According to r2SCAN, triclinic CsAg2ZrF8 (P-1) has a formation energy of -2.73 eV per atom. At the r²SCAN+rVV10 level, trigonal MgBeS2 (P3m1) shows a formation energy of -1.30 eV per atom. When KNbO3 (Amm2) is measured, the formation enthalpy is -1336 kJ/mol (orthorhombic perovskite, powder, 298 K, oxide melt solution calorimetry with thermochemical cycle). At the PBE level, orthorhombic potassium niobate shows a formation energy of -2.52 eV per atom. At the r²SCAN+U level, orthorhombic BeAlCrO4 (Pnma) shows a formation energy of -2.93 eV per atom. According to r²SCAN+U, tetragonal Cs2NiI4 (I4/mmm) has a formation energy of -1.11 eV per atom. At the PBE level, ScZrRuAl (F-43m) shows a formation energy of -0.48 eV per atom. In the lab, CaSO4·2H2O (C2/c) shows a formation enthalpy of -483 kcal/mol for CaSO4(H2O)2 (single crystal, 298 K). At the r2SCAN level, gypsum (CaSO4·2H2O) shows a formation energy of -1.72 eV per atom. At the r²SCAN+rVV10 level, Li3Tl3Gd2F12 (P1) shows a formation energy of -3.20 eV per atom. According to r2SCAN, rhombohedral CrVO2 (R-3m) has a formation energy of -2.03 eV per atom. At the r²SCAN+U level, elpasolite Cs2KCoF6 (no spin) shows a formation energy of -2.77 eV per atom. According to r2SCAN, Li3Y5W2B20 (Cmmm) has a formation energy of -0.52 eV per atom. According to r2SCAN, monoclinic TlSr(NO2)3 (Cm) has a formation energy of -0.86 eV per atom. At the PBE level, Li5AuO4 (C2/m) shows a formation energy of -1.54 eV per atom. At the r2SCAN level, tetragonal ScMnBe (P4122) shows a formation energy of -0.12 eV per atom. According to r2SCAN, NiBN (R3m) has a formation energy of -0.75 eV per atom. At the PBE level, rhombohedral KMnBr2Cl2 (R3) shows a formation energy of -1.20 eV per atom.